Computed values

Formula & Space group & Case & observed & Functional & Result \\
\hline
KNiPS₄ & P4₂/mnm & ε_biax = +2% in the (001) plane & - & TPSS & average electron effective mass 1.22 m₀ \\
BiFeO₃ & R3m & - & BiFeO3 (rhombohedrally distorted perovskite, R3c): ordered moment = 4.11 μB (single crystal, for Fe) & LDA+U & largest single-site spin moment (m_max) 4.134 μB \\
ordered Hf₀.₂₅Ti₀.₇₅N & R3̄m & - & - & PBEsol & cell volume per atom 9.8 Å3/atom \\
CoTi₂ & Fm3̄m & - & - & r²SCAN & average DOS within approximately ±0.2 eV of the Fermi level 0.913 states/eV per atom \\